First-principles data

compound; space group; case; experimental value; theory; remark; result
Li2Cr3TeO8; R-3m; W dopant on a Cr site, substitution level 1/6; -; DFT (PBEsol); -; "total spin moment per cell 13.99 μ_B; maximum local spin moment 2.798 μ_B"
ordered Sn0.25Ge0.25Si0.5O2; Imm2; -; -; HSE06@PBE; -; calculated bandgap energy 4.6 eV
ordered Cd0.4Hg0.4Zn0.2S; Imm2; -; -; Stillinger-Weber (force field); -; mean atomic volume 24 Å³/atom
SnSi3C4; P3m1; (11-20) surface, 6.4 Å film; -; DFT (PBEsol); -; E_vac − E_VBM 5.3 eV
FeB-type titanium monosilicide; Pnma; neutral interstitial B, 32-atom supercell; -; DFT (PBE); -; largest atomic shift in the host crystal 0.233 angstrom
CdIn(010); Cmmm; slab thickness = 18.9 Å; -; revPBE; -; workfunction 3.9 eV
In2GaAl3P6; Cm; neutral vacancy on the P sublattice (site 4 of 4), 36-atom supercell; -; DFT (PBE); -; "average outward breathing displacement of the defect's nearest neighbours -0.201 angstrom; largest atomic shift in the host crystal 0.460 angstrom"
Fe4Ni; C2/m; -; -; revPBE; doubtful: it includes the strain energy of another functional's geometry; formation energy from the elements 0.0 eV per atom
CoNiSi2As2; R3m; (11-20) surface, 8.2 Å film; -; DFT (PBE); -; "average nearest-neighbour interatomic distance 2.336 angstrom; extent of the slab's atomic coordinates along the surface normal 6.108 angstrom; minimum nearest-neighbour distance 2.260 angstrom"
ordered ZnS0.5Te0.5(11-20); R3m; slab thickness = 6.1 Å; -; WC; -; E_vac − E_VBM 5.5 eV
InGaAlAs3; Imm2; -; -; PBE0@PBE; -; calculated bandgap energy 1.6 eV
GaS; R3m; sheet, 4 layers; -; PBE+D3(BJ); -; cleavage energy E_cl 0.3 J m-2
ordered Si0.5Ge0.5; Cm; Co dopant on a Si site (site 4 of 6), with 16.7% cobalt; -; revPBE; doubtful; "total spin moment per cell 0.222 μ_B; maximum local spin moment 0.189 μ_B"
dolerophanite (Cu2SO5); -; -; a = 9.37, b = 6.319, c = 7.639 Å (on the paper's own axes), density 4.17 g/cm³ (dolerophanite, specific gravity); DFT (PBE); -; "cell length a 9.576 angstrom; unit cell dimension b 6.489 angstrom; length of lattice vector c 7.925 angstrom; crystallographic density D_x 3.905 g/cc; average nearest-neighbour interatomic distance 1.652 angstrom; cell angle beta (conventional cell) 124.3 °"
BAlP2; R3m; -; -; DFT (PBEsol); doubtful; "calculated widest gap in the density of states around E_F 0.459 eV; calculated gap between the highest occupied and lowest unoccupied levels 0.459 eV"
ordered BiTa0.5Nb0.5O4; Pm; -; -; DFT (PBEsol); -; mean atomic volume 14 Å³/atom